Simulation summary

Calculations on rhombohedral Cs₃RbSrCl₆ [R3̄c, #167] with r²SCAN+rVV10 yield a cell volume per atom of 36.3 Å3/atom.

With DFT (r2SCAN), we obtain for cubic LiTbGa₆ [Fm3̄m, #225] a cell volume per atom of 18.3 Å3/atom.

Calculations on tetragonal MgCoGa₅ [P4/mmm, #123] with DFT (r2SCAN) yield a cell volume per atom of 15.9 Å3/atom.

Calculations on hexagonal Li₅AlSi₂ [P6̄m2, #187] with DFT-PBE yield a cell volume per atom of 16.5 Å3/atom.

Calculations on cubic Ru₂ZrGe [Fm3̄m, #225] with DFT (r2SCAN) yield a cell volume per atom of 15.2 Å3/atom.

Experimentally, RbBiF6 (R-3) has a volume of 16.93 Å³/atom (diffraction). Calculations on tetragonal RbBiF₆ (rubidium hexafluorobismuthate) [P4₂/mcm, #132] with PBE0 yield a cell volume per atom of 20.2 Å3/atom.

Calculations on tetragonal SrFeO₂F [P4/mmm, #123] with r²SCAN+U yield a cell volume per atom of 12.4 Å3/atom.

With DFT (r2SCAN), we obtain for tetragonal La₂Ni₂In [P4/mbm, #127] a cell volume per atom of 22.5 Å3/atom.

Calculations on trigonal Co₂IO₆ [P312, #149] with DFT (r2SCAN) yield a cell volume per atom of 10.4 Å3/atom.

With DFT (r2SCAN), we obtain for orthorhombic TaCo₃Ir [Cmmm, #65] a cell volume per atom of 12.7 Å3/atom.

Calculations on C5H7S2Br [P-1] with r²SCAN+D4 yield a cell volume per atom of 12.1 Å3/atom.

With DFT (r2SCAN), we obtain for tetragonal K₂RuTaO₆ [P4/mmm, #123] a cell volume per atom of 12.2 Å3/atom.